Calculated properties

PET-OMAD-S (machine-learned potential) predicts that Be2Cd2ZnHgS6 in No. 8 has a bulk modulus of 68 GPa.

optB88-vdW gives TiWCoCu in No. 47 (-1% axial strain in the [001] direction) a density of states within about 0.2 eV of the Fermi energy of 0.924 states/eV per atom and an average electron speed at the Fermi level of 3.637 10⁵ m/s.

DFT-r2SCAN gives NaYRuH6 in No. 216 a static dielectric constant ε_0 of 11.8.

HSEsol predicts that MoCoRh5Ge in No. 47 has a density of states within about 0.2 eV of the Fermi energy of 0.415 states/eV per atom.

TM predicts that In3NAsSb in No. 156 has a density of states within about 0.2 eV of the Fermi energy of 0.171 states/eV per atom.

SevenNet-l3i5+D3(BJ) (machine-learned potential) gives ordered GaSe0.5S0.5 in No. 160 (-1% axial strain in the [1-100] direction) a strain energy per atom of 0.527 meV atom⁻¹ and a uniaxial stress σ (positive in tension) of -0.737 GPa.

PET-MAD-S 1.6 (machine-learned potential) gives B6N2P2SbAs in No. 1 a mean atomic volume of 11.9 A^3/atom.

DFT-PBEsol gives Hf2WIn in No. 123 an elastic tensor component C13 of 110.6 GPa, an elastic tensor component C33 of 162.1 GPa, an elastic tensor component C44 of 85.37 GPa, a Drude ħω_p (rms average over x, y and z) of 4.112 eV, an intraband plasma energy for polarisation parallel to the basal plane of 4.338 eV and a c-axis Drude plasma frequency of 3.615 eV.

DFT-r2SCAN predicts that Zr3Nb3SiAs2 in No. 189 has a density of states within about 0.2 eV of the Fermi energy of 1.203 states/eV per atom.

PET-MAD-S 1.6 (machine-learned potential) gives VGeP in No. 129 a bulk modulus of 154 GPa.

In experiments on GeCu2O4 (I41/amd), the ordered moment is 0.89 μB (for Cu, roughly, at 2 K, by neutron diffraction, on a powder). DFT-PBEsol predicts that GeCu2O4 in No. 70 (biaxial ε_∥ = -1%, (110) plane) (remark: doubtful: it relaxed to a cell whose proportions differ from the given one's by over 8%) has a largest atomic spin magnetic moment of 0.567 μ_B, a strain energy per atom of 0.986 meV atom⁻¹ and a mean in-plane normal stress in the tension-positive convention of -1.441 GPa.

DFT-HSE06 gives InGa2P2As in No. 119 (biaxial ε_∥ = +3.6%, (001) plane) a theoretical direct band gap of 1.148 eV.